- B$_2$CoFe in Pmc2$_1$, +1.6% uniaxial strain along [001]: PBE d$_{max}$ from Co to its first coordination shell 2.147 Å, ⟨ε$_⊥$⟩ -0.493 %
- willemite-II Si3N4 in I-43d: PET-MAD-S 1.6+D3(BJ) (machine-learned potential) atomic volume 9.5 Å³/atom [measured: Si3N4 (P63/m): volume 10.39 Å³/atom (200 K, diffraction)]
- Fe$_3$SSe$_2$ in P$\bar{6}$m2: PBE DOS within ~0.4 eV of E$_F$ 1.125 states/eV per atom, spin polarization near the Fermi level -42.35 %, maximum site-projected spin moment 2.649 μ_B
- CW in Cmcm, -2.4% uniaxial strain along [100]: PBEsol atomic volume 10.9 Å³/atom [measured: unstrained CW (P-6m2): volume 10.38 Å³/atom (300 K, diffraction)]
- AlAsInSb in P3m1, +0.75% biaxial strain in the (10-10) plane: LDA computed band gap E$_g$ 0.00 eV
- D019 GaTi$_3$ in P6$_3$/mmc, +1.5% uniaxial strain along [11-20]: AM05 atomic volume 15.8 Å³/atom [measured: unstrained GaTi3 (P63/mmc): volume 16.54 Å³/atom (diffraction)]
- AsBiSTe$_2$, free-standing 2D crystal: PBE (remark: doubtful) valence band maximum below the vacuum level 5.18 eV
- BInP$_2$ in R3m, +2.4% biaxial strain in the (0001) plane, other dimensions held: PBE strain energy 10.15 meV/atom, average in-plane stress (σ$_{xx}$ + σ$_{yy}$)/2 (tensile > 0) 3.601 GPa
- Ca$_2$Nb$_2$O$_7$ in Fd$\bar{3}$m, -1% biaxial strain in the (110) plane: PBEsol strain energy 2.652 meV/atom, average in-plane stress (σ$_{xx}$ + σ$_{yy}$)/2 (tensile > 0) -3.211 GPa
- anatase TiO2 in I41/amd: GFN1-xTB (tight binding) relative energy E$_{rel}$ (reference: Pnma structure) -55.37 meV/atom
- F$_6$FeNaPd in P4$_2$nm: PBE+U atomic volume 13.7 Å³/atom
- Sn4S7Se in P3m1: PBE0@PBE computed band gap E$_g$ 2.16 eV
- GaO$_6$Sr$_2$Ta in I4/m, -1% biaxial strain in the (001) plane: HSE06@PBE computed band gap E$_g$ 5.96 eV
- LaLuTe$_6$, free-standing 2D crystal, +2.4% biaxial strain in its plane: PBEsol average nearest-neighbour interatomic distance 3.145 Å, height difference Δz between the highest and lowest atoms 8.997 Å, minimum first-shell coordination distance d$_{min}$ of Te 3.103 Å, d$_{max}$ from Te to its first coordination shell 3.357 Å
- Cl$_6$CuRb$_2$Sb in P$\bar{3}$m1: PBEsol ΔE$_f$ -1.26 eV atom⁻¹
- GaN$_8$Sc$_5$Y$_2$ in P4/mmm: PBEsol bulk modulus B 196 GPa